PET-OMat-S (machine-learned potential) run on TlI in Fm-3m finished: atomic volume = 45.1 A^3/atom; vs expt.: TlI (Pm-3m): volume 36.99 Å³/atom (diffraction)
PBEsol run on MoFeAl in I4mm finished: atomic volume = 12.9 A^3/atom
PET-OMat-S (machine-learned potential) run on AgBe4Li3P4 in #107 finished: atomic volume = 13.4 A^3/atom
PBE run on ordered Mg0.75Zn0.25O in #65 finished: atomic volume = 9.7 A^3/atom
PBEsol run on CoCu2Ni in #119 finished: atomic volume = 10.8 A^3/atom
PBEsol run on La2FeO2S2 in C2/m finished: atomic volume = 17.8 A^3/atom
LDA run on AgMg in #166 finished: atomic volume = 17.4 A^3/atom; vs expt.: AgMg (Pm-3m): volume 18.00 Å³/atom (diffraction)
LDA run on ordered GeS0.25Te0.75 in #6 finished: atomic volume = 24.6 A^3/atom
PBE run on C3Nb4V2 in #12 finished: atomic volume = 13.2 A^3/atom
r2SCAN run on CNb2P MAX phase finished: atomic volume = 13.6 A^3/atom
PET-OMat-S (machine-learned potential) run on Cd5S3SeTe in R3m finished: atomic volume = 28.8 A^3/atom
PBEsol run on Ge3Mg2O8 in #12 finished: atomic volume = 10.4 A^3/atom
PET-OMat-S (machine-learned potential) run on MoN2Ti in #174 finished: atomic volume = 10.6 A^3/atom
r2SCAN run on C3MoNbTa2 in #6 finished: atomic volume = 12.1 A^3/atom
MS2 run on ordered Hf0.75Zr0.25N in #221 finished: atomic volume = 11.5 A^3/atom
SevenNet-l3i5 (machine-learned potential) run on C6Li in #191 finished: atomic volume = 8.6 A^3/atom